First-principles data

Task: estimate the r2SCAN result for K2OsO4 (I4/mmm, tetragonal).
Answer: bulk modulus B 88 GPa

Task: estimate the r2SCAN result for Be2B2O5 (C2/c, monoclinic).
Answer: bulk modulus B 73 GPa

Task: estimate the r2SCAN result for Rb3Cr7O12 (C2/m, monoclinic).
Answer: bulk modulus B 125 GPa

Task: estimate the r2SCAN result for Hf3Sn2O8 (P2_1/c, monoclinic).
Answer: bulk modulus B 73 GPa

Q: What does r2SCAN+rVV10 give for Mg2Hg8SeS9 (P1, triclinic)?
A: The bulk modulus B is 40 GPa.

Task: estimate the r2SCAN result for Sc2Tc3Si (P6_3/mmc, hexagonal).
Answer: bulk modulus B 184 GPa

Task: estimate the r2SCAN+rVV10 result for Ag10Te (P4/nmm, tetragonal).
Answer: bulk modulus B 97 GPa

Task: estimate the r2SCAN result for full-Heusler Ru2TiAl.
Answer: bulk modulus B 226 GPa

Task: estimate the r2SCAN result for Ni3Te4 (P-3m1, trigonal).
Answer: bulk modulus B 49 GPa

Q: What does r2SCAN+D4 give for AlGeTe (P-3m1)?
A: The bulk modulus B is 29 GPa.

Task: estimate the r2SCAN result for Y2Be2SiO7 (P21).
Answer: bulk modulus B 166 GPa

Q: What does r2SCAN+rVV10 give for Cs2NaAs (P6_3/mmc, hexagonal)?
A: The bulk modulus B is 14 GPa.

Q: What does r2SCAN give for Ba13Nb14O42 (P-1, triclinic)?
A: The bulk modulus B is 187 GPa.

Q: What does r2SCAN give for Li2MgHfZrN4 (P2/c, monoclinic)?
A: The bulk modulus B is 164 GPa.

Task: estimate the r2SCAN+rVV10 result for In4HfSe2S6 (R3m, rhombohedral).
Answer: bulk modulus B 56 GPa

Q: What does r2SCAN give for Lu3Co (Pnma)?
A: The bulk modulus B is 58 GPa.

Q: What does r2SCAN give for YbHf7O6N6 (Pa-3, cubic)?
A: The bulk modulus B is 217 GPa.

Q: What does r2SCAN give for GaTi4Ge2AsO16 (Pmma, orthorhombic)?
A: The bulk modulus B is 221 GPa.

Q: What does r2SCAN+rVV10 give for NiPt2S6 (P-31m, trigonal)?
A: The bulk modulus B is 47 GPa.

Task: estimate the LDA result for VCuSi (P4/nmm, tetragonal).
Answer: bulk modulus B 201 GPa

Task: estimate the r2SCAN+rVV10 result for Yb6Mg2Sb2Te5 (R-3m).
Answer: bulk modulus B 45 GPa

Task: estimate the r2SCAN+rVV10 result for CsZr3InBi4 (P6/mmm).
Answer: bulk modulus B 28 GPa

Q: What does r2SCAN give for Nb4Ni14TlSb2 (I4/mmm, tetragonal)?
A: The bulk modulus B is 94 GPa.

Q: What does r2SCAN give for Bi4MgO8 (P-1)?
A: The bulk modulus B is 88 GPa.

Task: estimate the r2SCAN+rVV10 result for Td-MoTe2.
Answer: bulk modulus B 40 GPa
As measured, MoTe2 (P63/mmc) has a bulk modulus of 39.4 GPa (by x-ray diffraction under pressure, on a powder).

Task: estimate the r2SCAN result for NbRh3Ga2 (P21/m).
Answer: bulk modulus B 220 GPa

Q: What does r2SCAN+rVV10 give for ordered Pt3In0.5Al0.5 (P4/mmm, tetragonal)?
A: The bulk modulus B is 241 GPa.

Task: estimate the r2SCAN result for GaAsO3 (P6322).
Answer: bulk modulus B 39 GPa

Task: estimate the r2SCAN result for PtGe2 (Pnnm).
Answer: bulk modulus B 126 GPa

Q: What does r2SCAN+rVV10 give for TlSiTe2 (P-42_1c, tetragonal)?
A: The bulk modulus B is 16 GPa.

Q: What does r2SCAN give for LiBaF3 (Pm-3m)?
A: The bulk modulus B is 80 GPa.
Experimentally, it has a bulk modulus of 74.24 GPa (single crystal, 293 K, adiabatic, ultrasonic pulse).

Q: What does r2SCAN give for SnWO4 (P2_1/c, monoclinic)?
A: The bulk modulus B is 58 GPa.
Measurements on SnWO4 (Pnna) find a bulk modulus of 73.6 GPa (synchrotron powder XRD in a diamond-anvil cell).